Simulation summary

* rock-salt ZrN in Fm-3m, at 16 GPa: optB88-vdW average DOS within approximately ±0.2 eV of the Fermi level 0.320 states/eV per atom, average Fermi velocity 10.48 10⁵ m/s, directionally averaged bare plasma frequency 9.033 eV, bulk resistivity × MFP, directional mean 6.477 10⁻¹⁶ Ω m² [experiment: ZrN (Fm-3m): plasma energy 7.66 eV (film, 295 K, Drude-Lorentz fit to published optical spectra)]